At the r²SCAN level, monoclinic Li3PTeSe3 (space group Cm) (+0.75% (100) biaxial strain) shows a total energy per atom referenced to zero strain of 0.455 meV/atom and a mean biaxial stress (tension positive) of 0.391 GPa. At the SevenNet-l3i5 (machine-learned potential) level, rhombohedral ordered In0.6Ga0.4As (space group R3m) (biaxially strained by +3% in the (0001) plane, cell otherwise fixed) (remark: without LO-TO splitting) shows a highest optical phonon frequency at Γ of 216 1/cm. Experimentally, unstrained In0.6Ga0.4As (alloy, F-43m) has a highest zone-centre phonon of 255 cm⁻¹ (far-infrared reflectivity). According to LDA, orthorhombic HfSi2GeS8 (space group Cmm2) has an average DOS within approximately ±0.4 eV of the Fermi level of 0.250 states/eV per atom. According to LDA, tetragonal Bi3O4Cl (space group P4/mmm) (in the unit cell of Bi3O4Br) has a static dielectric constant of 41. According to sX-LDA, Sc2InYN4 (space group Cmmm) has a calculated direct gap E_g,dir of 1.599 eV. At the PBEsol level, tetragonal LaAuN (space group P4/nmm) shows a volume per atom of 18 Å3/atom. At the r2SCAN0 level, trigonal InSiO3 (space group P-31m) shows a calculated band-gap energy of 4.4 eV. At the r2SCAN+D3(BJ) level, rhombohedral ScIn3Se6 (space group R3m) shows a ΔE_f of -1.0 eV atom⁻¹.